DFT results

In experiments on SrTa2O6 (Pnma), the volume is 13.12 Å³/atom (diffraction). r2SCAN gives strontium metatantalate [No. 12] a volume of 14.7 Å³/atom. Measurements on Dy2S3 (Pnma) find a volume of 21.40 Å³/atom (diffraction). r2SCAN predicts that α-dysprosium sesquisulfide has a volume of 21.5 Å³/atom.